Computed values

DFT-PBEsol predicts that Ca1 Fe2 P2 (space group I4/mmm) (remark: without LO-TO splitting) has a highest Γ-point phonon frequency of 427 1/cm.
MACE-MPA-0 (machine-learned potential) gives ordered Si$_{0.5}$Sn$_{0.5}$ (space group C2/c) (ε$_{biax}$ = +1% in the (001) plane) a lowest q = 0 optical phonon frequency ν$_{opt}$ (minus sign if imaginary) of 60.72 1/cm.
DFT-PBEsol gives Al1 B1 N2 (space group R3m) (ε$_{biax}$ = -1% in the (0001) plane) a perpendicular strain ε$_{⊥}$ along the (0001) normal of 0.298 %.
PBE+D3(BJ) gives WMoS2Se2 (space group P-6m2) (at 8 GPa) a unit-cell edge length a of 3.145 Å, a lattice parameter c of 11.72 Å, a density ρ of 8.296 g cm⁻³, a mean nearest-neighbour distance of 2.444 Å, a minimum distance from Se to its nearest neighbors of 2.502 Å and a longest Se bond length in the first coordination shell of 2.502 Å.
vdW-DF gives CuAu-ordered Ga$_{0.5}$Al$_{0.5}$N (space group P$\bar{4}$m2) (ε$_{biax}$ = -2% in the (001) plane) (remark: without LO-TO splitting) a highest Γ-point phonon frequency of 687 1/cm.
DFT (r2SCAN) gives ordered CdSe$_{0.5}$S$_{0.5}$ (space group Pmn2$_{1}$) (ε$_{biax}$ = +1% in the (001) plane) a reciprocal of the direction-averaged inverse hole effective mass of 0.296 m0, a strain energy per atom of 0.724 meV/atom and an average in-plane normal stress (+ tensile, − compressive) of 0.430 GPa.
DFT-PBE gives Al1 C1 Mn3 (space group Pm$\bar{3}$m) ([110] axis strained by -2.4%, remaining dimensions unchanged) a N(E) within ~0.2 eV of E$_{F}$ of 0.738 states/eV per atom, a degree of spin polarisation around E$_{F}$ of -40.93 %, a highest spin magnetic moment among all atomic sites of 1.322 μB and a uniaxial stress σ (positive in tension) of -10.19 GPa. As measured, unstrained Al1 C1 Mn3 (perovskite type, Pm-3m) has an ordered moment of 1.25 μB (for Mn).
PET-OMAD-S (machine-learned potential) gives Ba1 O6 Pb1 Zr2 (space group P4/mmm) (ε$_{biax}$ = -0.5% in the (001) plane) a strain energy per atom of 0.790 meV/atom and an average in-plane normal stress (+ tensile, − compressive) of -1.778 GPa.
DFT-PBEsol predicts that Al1 La1 O3 (space group P6$_{3}$/mmc) (remark: doubtful) has a lowest q = 0 optical phonon frequency ν$_{opt}$ (minus sign if imaginary) of 73.76 1/cm.
DFT-PBEsol gives L10 NiFe (space group P4/mmm) (started as Cmmm) a N(E) within ~0.2 eV of E$_{F}$ of 0.634 states/eV per atom, an average band velocity magnitude at E$_{F}$ of 4.444 10⁵ m/s, a degree of spin polarisation around E$_{F}$ of -30.80 %, a highest spin magnetic moment among all atomic sites of 2.527 μB and a total energy with respect to the CsCl structure type of -161.9 meV/atom. As measured, NiFe (alloy, Fm-3m) has an ordered moment of 2.6 μB (for Fe, neutron diffuse scattering).
DFT-PBEsol predicts that ordered Sn$_{0.5}$Si$_{0.5}$O$_{2}$ (space group Cc) (remark: doubtful) has a reciprocal of the direction-averaged inverse hole effective mass of 9.181 m0.
r2SCAN+rVV10 gives O9 Pb3 Ti1 Zr2 (space group Cmmm) (remark: doubtful) a reciprocal of the direction-averaged inverse hole effective mass of 0.510 m0.
DFT-PBEsol gives N1 Zr1 (space group P6$_{3}$/mmc) a lowest q = 0 optical phonon frequency ν$_{opt}$ (minus sign if imaginary) of 179.7 1/cm.
PET-OMat-S (machine-learned potential) predicts that Hf1 Mo1 N2 (space group P$\bar{3}$m1) (ε$_{biax}$ = +3% in the (0001) plane) has a strain energy per atom of 20.12 meV/atom and an average in-plane normal stress (+ tensile, − compressive) of 9.268 GPa.
PBE+U gives ZnCrAlO4 (space group Imma) a calculated band gap on the k-point mesh, which may exceed the true gap (0 if below 0.1 eV) of 3.48 eV.
DFT-PBEsol gives a two-dimensional structure of In1 Te1 (using the InSe cell parameters) a lowest q = 0 optical phonon frequency ν$_{opt}$ (minus sign if imaginary) of 30.66 1/cm.